First-principles data

formula & space group & system & method & result & experimental value \\
\hline
Mg$_{2}$Pt$_{3}$Sc$_{3}$ & #193 & - & r²SCAN & shear modulus G 33 GPa; Young's modulus of elasticity 89 GPa & - \\
Hg3Cd4O6(OH)Cl & P21/c & - & G0W0@r2SCAN & calculated E$_{g}$^G₀W₀ 2.41 eV & - \\
DyO$_{4}$Pa & #88 & (101) face & r²SCAN & surface energy σ 1.23 J m-2 & - \\
C$_{2}$ReSc & #160 & - & r²SCAN & bulk modulus B$_{0}$ 282 GPa & - \\
Li2Si6O13 & P-1 & - & r²SCAN & crystal density 2.42 g cm⁻³; energy of cohesion 6.16 eV/atom & - \\
AuGaO$_{2}$ & #119 & - & r²SCAN & calculated E$_{gap}$ 0.34 eV & - \\
W3Ge & Cmcm & - & r²SCAN & volume 16.6 A^3/atom & - \\
SrO2 & I4/mmm & compare: structure & RPBE & GGA-RPBE atomic volume 15.38 A^3/atom; RPBE formation energy -1.701 eV/atom & volume 13.76 Å³/atom (diffraction), formation enthalpy -153.6 kcal/mol (298 K) \\